Ti3GeO8 in Cmmm, +1.2% biaxial strain in the (010) plane; GFN1-xTB (tight binding); hole effective mass (harmonic mean over directions) 1.101 m₀; E_strain 3.313 meV/atom; average in-plane stress (tensile positive) 4.656 GPa
BaCaOS in R3m; DFT-PBE; hole effective mass (harmonic mean over directions) 0.699 m₀
L12 Pt3Zn in Pm-3m, on the lattice of Pt3Ag; SCAN; density of states within about 0.2 eV of the Fermi energy 0.782 states/eV per atom
Ba2ZrTiO6 in Amm2; SCAN (remark: doubtful: it includes the strain energy of another functional's geometry); formation energy per atom -3.59 eV per atom
Nb5N6 in P63/mcm; MACE-MPA-0 (machine-learned potential); volume 11.3 A^3/atom [experiment: volume = 11.02 Å³/atom (diffraction)]
Sn2Si3 in R-3m; PET-OMat-S (machine-learned potential) (remark: without LO-TO splitting); highest-frequency Γ mode without LO–TO splitting 454 1/cm
LaMnZn2 in P4/mmm; DFT-PBEsol; net magnetic moment μ 0.82 μB/atom
Ta4WTiC6 in C2/m, (100) in-plane biaxial strain of -1.2%; DFT-r2SCAN; unit-cell edge length a 5.460 angstrom; unit cell dimension b 9.283 angstrom; cell parameter along the c axis 5.360 angstrom; ρ 13.30 g cm⁻³; mean nearest-neighbor separation 2.189 angstrom; shortest center-to-vertex distance in the W coordination polyhedron 2.200 angstrom
CdS in P63/mmc, (11-20) in-plane biaxial strain of +2%; DFT-PBE; unit-cell edge length a 3.917 angstrom; cell parameter along the c axis 6.602 angstrom; ρ 5.585 g cm⁻³; mean nearest-neighbor separation 2.757 angstrom; shortest center-to-vertex distance in the Cd coordination polyhedron 2.757 angstrom; largest Cd–ligand distance in the first coordination shell 2.830 angstrom [experiment: unstrained CdS (hexagonal, P63mc): density = 4.8 g/cm³]
GeSb2S4 in R3m, (0001) in-plane biaxial strain of -0.8%; DFT (LDA); E_strain 1.011 meV/atom; average in-plane stress (tensile positive) -0.949 GPa
BaCr2As2 in I4/mmm; DFT-r2SCAN; calculated E_g 0.00 eV [experiment: band gap = 0 eV (ThCr2Si2 type tetragonal, metallic, no gap)]
In2PI in R3m, pressure: 2 GPa; HSE06@PBE; calculated E_g 0.88 eV
CoNiCuAl in F-43m; MACE-MPA-0 (machine-learned potential) (remark: not the ground state); softest optical mode frequency at q = 0 (negative if unstable) 164.3 1/cm
anatase TiO2 in I41/amd, +2% biaxial strain in the (001) plane; DFT-PBEsol; unit-cell edge length a 3.845 angstrom; cell parameter along the c axis 9.288 angstrom; ρ 3.863 g cm⁻³; mean nearest-neighbor separation 1.956 angstrom; shortest center-to-vertex distance in the O coordination polyhedron 1.956 angstrom; largest O–ligand distance in the first coordination shell 1.961 angstrom [experiment: unstrained TiO2 (anatase, I41/amd): a = 3.78, c = 9.51 Å (single crystal), density = 3.894 g/cm³ (298 K, X-ray density from lattice parameters)]
In2GaAlSe6 in P-6m2, pressure: 1.5 GPa; PW91; volume 24.8 A^3/atom
InGa2As2Sb in P3m1, -2.4% uniaxial strain along [1-100]; DFT-PBEsol; mean lateral strain ε_lat 0.736 %
HfNF in F-43m; PET-MAD-S 1.6+D3(BJ) (machine-learned potential); longitudinal wave velocity of the polycrystalline aggregate 5.696 km/s; transverse elastic wave velocity in the polycrystal 2.756 km/s; Debye temperature Θ_D from the average sound velocity 411.9 K
CdZn3Se2Te2 in Pm; Stillinger-Weber (force field); G_Hill 28.52 GPa; Young's modulus (Voigt–Reuss–Hill average) 74.65 GPa; Hill-averaged Poisson ratio 0.309; longitudinal wave velocity of the polycrystalline aggregate 4.286 km/s; transverse elastic wave velocity in the polycrystal 2.254 km/s; Debye temperature Θ_D from the average sound velocity 251.1 K
Na6Ti2MnF18 in P-3m1; DFT-r2SCAN; net magnetic moment μ 0.11 μB/atom
Fe7CoPdNi5 in P4mm; DFT-PBEsol; net magnetic moment μ 1.65 μB/atom
NiPt in P-6m2, +2.4% uniaxial strain along [0001]; DFT-PBEsol (remark: doubtful); E_strain 6.114 meV/atom
Ge2SiC in Pmm2, [010] axis strained by +2%, remaining dimensions unchanged; DFT-PBE; softest optical mode frequency at q = 0 (negative if unstable) 126.7 1/cm
Pb2ZnTe3 in I4/mmm, pressure: 2 GPa; DFT-r2SCAN; volume 30.2 A^3/atom
InGaO3 in Cm, uniaxial strain ε = -1% along [010]; PET-MAD-S 1.6 (machine-learned potential); volume 11.9 A^3/atom [experiment: unstrained InGaO3 (P63/mmc): volume = 11.42 Å³/atom (diffraction)]
face-centered cubic Ti, pressure: 2 GPa; MEAM (force field); volume 17.3 A^3/atom [experiment: Ti (P63/mmc) at ambient pressure: volume = 17.64 Å³/atom (diffraction)]
hcp Mg in P63/mmc, -2.4% biaxial strain in the (11-20) plane, other dimensions held; EAM (force field); E_strain 7.260 meV/atom; average in-plane stress (tensile positive) -2.322 GPa
CrFeB in Fmmm, constrained to the MoFeB lattice; DFT-PBE; density of states within about 0.4 eV of the Fermi energy 0.957 states/eV per atom; maximum local spin moment 2.156 μB
Au3La in Fm-3m; WC (remark: doubtful); density of states within about 0.2 eV of the Fermi energy 0.373 states/eV per atom
Hf5CN4 in R-3m, +3% equibiaxial strain in (0001), other strain components zero; DFT-PBE; density of states within about 0.2 eV of the Fermi energy 0.311 states/eV per atom; E_strain 38.23 meV/atom; average in-plane stress (tensile positive) 16.23 GPa
Sc4InN5 in R-3m, -1.6% biaxial strain in the (0001) plane; BLYP; E_strain 8.755 meV/atom; average in-plane stress (tensile positive) -7.316 GPa
Hf3TiN4 in Pm-3m, (001) in-plane biaxial strain of +3%; DFT-r2SCAN; ρ 11.44 g cm⁻³; mean nearest-neighbor separation 2.200 angstrom; shortest center-to-vertex distance in the Hf coordination polyhedron 2.200 angstrom; largest Hf–ligand distance in the first coordination shell 2.297 angstrom; (001) out-of-plane strain -1.333 %
Ni2GeSi in Pm; LAK; calculated E_g 0.00 eV